DFT results

crystal	symmetry	measured	theory	remark	result
MgGa3O	Pm-3m	-	MACE-MPA-0 (machine-learned potential)	doubtful: the cell is unstable against strain in DFT	G_H 12.66 GPa; Young's modulus (Voigt–Reuss–Hill average) 35.59 GPa; c11 101.2 GPa; c12 43.73 GPa; c44 6.77 GPa; isotropic Poisson ratio (VRH) 0.406
monoclinic barium bismuthate	C2/m, monoclinic	volume 16.51 Å³/atom (diffraction)	MACE-MPA-0 (machine-learned potential)	-	atomic volume 17.2 Å³ per atom